DFT results

Calculations on MgCdHF3 (space group Cmcm) (on the lattice of MgZnHF3) with HSE03 yield a calculated smallest valence-to-conduction band gap at the same k-point of 7.020 eV.

Calculations on zirconium titanate (space group I4$_{1}$/a) with GW (G0W0@PBE) yield a calculated smallest valence-to-conduction band gap at the same k-point of 5.054 eV. Measurements on ZrTiO4 (alloy, Pbcn) find a band gap of 3.65 eV (diffuse reflectance at room temperature).

With GLLB-SC, we obtain for InScNP (space group P3m1) (+2.25% biaxial strain parallel to (0001), zero out-of-plane strain) a calculated smallest valence-to-conduction band gap at the same k-point of 2.017 eV.

Calculations on GeSiO$_{4}$ (space group Cmmm) (+1.2% [001] uniaxial strain) with PBEsol+D3(BJ) yield a calculated smallest valence-to-conduction band gap at the same k-point of 2.783 eV.

With AM05, we obtain for scandium tantalate (space group I$\bar{4}$m2) (+1.5% [100] uniaxial strain) a calculated smallest valence-to-conduction band gap at the same k-point of 2.902 eV.

With optB88-vdW, we obtain for Li$_{4}$TaBiNb$_{2}$O$_{12}$ (space group R3) (+3% [0001] uniaxial strain) a calculated smallest valence-to-conduction band gap at the same k-point of 1.952 eV.

Calculations on SiO2 (space group P6222) (at 10 GPa) with PBE+D3(BJ) yield a calculated smallest valence-to-conduction band gap at the same k-point of 5.930 eV. In the lab, SiO2 (P42/mnm) at ambient pressure shows an optical gap of 8.75 eV (single crystal, 290 K, optical absorption threshold).

Calculations on HfSnO$_{4}$ (space group I4$_{1}$/a) with PW91 yield a calculated smallest valence-to-conduction band gap at the same k-point of 2.741 eV.

Calculations on KSrCO$_{3}$F (space group P$\bar{6}$m2) (+4.5% [0001] uniaxial strain) with GW (G0W0@PBE) yield a calculated smallest valence-to-conduction band gap at the same k-point of 6.664 eV. In experiments on unstrained KSrCO3F (P-6m2), the optical gap is 6.36 eV (single crystal, UV transmission cut-off wavelength).

Calculations on zinc-blende gallium nitride (P = 1.5 GPa) with GW (G0W0@PBE) yield a calculated smallest valence-to-conduction band gap at the same k-point of 2.367 eV. Measurements on GaN (zincblende, F-43m) at ambient pressure find a band gap of 3.28 eV (0 K).

Calculations on ZnLa$_{2}$P$_{2}$Te (space group P$\bar{6}$m2) (ε$_{biax}$ = -0.75% in the (0001) plane) with PBE0@PBE yield a calculated smallest valence-to-conduction band gap at the same k-point of 3.091 eV.

With HSE06, we obtain for Y$_{2}$PbZrO$_{6}$ (space group R32) a calculated smallest valence-to-conduction band gap at the same k-point of 2.995 eV.

With HSE06, we obtain for wurtzite SiGe (space group P6$_{3}$mc) a calculated smallest valence-to-conduction band gap at the same k-point of 1.146 eV.

With PBEsol, we obtain for Ga$_{3}$PAsSb (space group Imm2) (ε$_{biax}$ = +1% in the (001) plane) a calculated smallest valence-to-conduction band gap at the same k-point of 0.225 eV.

With HSE06, we obtain for CdZnW2O8 (space group P2) (+3% biaxial strain in the (100) plane) a calculated smallest valence-to-conduction band gap at the same k-point of 4.305 eV.

With PBE0@PBE, we obtain for zirconium oxysulfide (space group P$\bar{4}$m2) (P = 15 GPa) a calculated smallest valence-to-conduction band gap at the same k-point of 4.253 eV.

With HSE06, we obtain for In2GaP3 (space group P3m1) (on the lattice of In2GaAs3) a calculated smallest valence-to-conduction band gap at the same k-point of 0.374 eV.

With WC, we obtain for Mg$_{3}$CdF$_{8}$ (space group Cmmm) a calculated smallest valence-to-conduction band gap at the same k-point of 5.292 eV.

With PBEsol, we obtain for a two-dimensional structure of SnBrI a calculated smallest valence-to-conduction band gap at the same k-point of 2.573 eV.

With GW (G0W0@PBE), we obtain for hafnium titanate (space group P$\bar{4}$m2) (with the lattice vectors of HfZrO$_{4}$) a calculated smallest valence-to-conduction band gap at the same k-point of 3.666 eV.

With GW (G0W0@PBE), we obtain for 3R-molybdenum disulfide (space group R3m) a calculated smallest valence-to-conduction band gap at the same k-point of 2.210 eV.

Calculations on W2S3Se (space group P3m1) with HSE06@PBE yield a calculated smallest valence-to-conduction band gap at the same k-point of 2.003 eV.

Calculations on PbCdSe$_{2}$ (space group R3m) with HSE06@PBE yield a calculated smallest valence-to-conduction band gap at the same k-point of 2.196 eV.

Calculations on Ba2ZrSnO6 (space group P4/mmm) (+0.5% biaxial strain in the (001) plane) with HSE06@PBE yield a calculated smallest valence-to-conduction band gap at the same k-point of 4.237 eV. As measured, unstrained BaZr0.5Sn0.5O3 (alloy, Pm-3m) has a band gap of 4.2 eV (UV-vis diffuse reflectance at room temperature).